When anatase (TiO2) (+2% biaxial strain in the (001) plane, other dimensions held) is calculated with r2SCAN+D3(BJ) (remark: without LO-TO splitting), the highest-frequency Γ mode without LO–TO splitting is 583 1/cm. Experimentally, unstrained TiO2 (anatase, I41/amd) has a highest zone-centre phonon of 639 cm⁻¹ (powder, Raman). When PbGeO4 [No. 31] is calculated with SevenNet-0+D3(BJ) (machine-learned potential) (remark: without LO-TO splitting), the highest-frequency Γ mode without LO–TO splitting is 720 1/cm.